DFT results

Q: What does SOGGA give for tetragonal Ni8Zn (space group I4/mmm, no. 139) (+1% [110] uniaxial strain)?
A: The magnetic moment per atom is 0.41 μB per atom.

Task: estimate the LDA result for orthorhombic CoPd2 (space group Cmcm, no. 63) (all spins aligned parallel).
Answer: magnetic moment per atom 0.86 μB per atom

Q: What does r2SCAN give for CmPt2 (space group Fd-3m) (+1% uniaxial strain along [111], other dimensions held)?
A: The magnetic moment per atom is 2.35 μB per atom.

In the lab, Ni0.5Pt0.5 (alloy, Fm-3m) shows a saturation moment per atom of 0.22 μB (average moment per atom).
Q: What does PBEsol+SOC give for NiPt (space group Pmma)?
A: The magnetic moment per atom is 0.48 μB per atom.

Task: estimate the MN15-L result for tetragonal SrPdMnGe2 (space group I-4m2, no. 119).
Answer: magnetic moment per atom 0.77 μB per atom

Task: estimate the PBEsol result for hexagonal Re3Se2Te4 (space group P-6m2, no. 187).
Answer: magnetic moment per atom 0.18 μB per atom

In the lab, Fe3Al (Fm-3m) shows a saturation moment per atom of 1.3 μB.
Q: What does HSE03 give for L12 Fe3Al?
A: The magnetic moment per atom is 1.92 μB per atom.

Q: What does LDA give for VSn3Se8 (space group P-3m1)?
A: The magnetic moment per atom is 0.09 μB per atom.

Task: estimate the r2SCAN result for FeZn6 (space group Fm-3m) (spins alternating (111) planes).
Answer: magnetic moment per atom 0.00 μB per atom

Q: What does TM give for tetragonal FePtPdNi5 (space group P4/mmm, no. 123)?
A: The magnetic moment per atom is 0.85 μB per atom.

Task: estimate the MGGAC result for cubic CrCd3Te4 (space group P-43m, no. 215) (at the lattice parameters of CrCu3Te4).
Answer: magnetic moment per atom 0.50 μB per atom

Q: What does HSE06 give for triclinic ReTe2Cl12 (space group P-1, no. 2) (+2.4% axial strain along [001] at fixed cross-section)?
A: The magnetic moment per atom is 0.20 μB per atom.

Task: estimate the LDA result for CrAl2 (space group Pnma) (spins ferromagnetic).
Answer: magnetic moment per atom 0.49 μB per atom

Task: estimate the PBEsol result for cubic BaVSe3 (space group Pm-3m, no. 221).
Answer: magnetic moment per atom 0.21 μB per atom

Task: estimate the optB88-vdW result for Ta2CoAg (space group Pmm2).
Answer: magnetic moment per atom 0.03 μB per atom

Q: What does MVS give for Cr2Se2ClI (space group Pmm2) (+3% biaxial strain in the (001) plane, other dimensions held)?
A: The magnetic moment per atom is 1.00 μB per atom.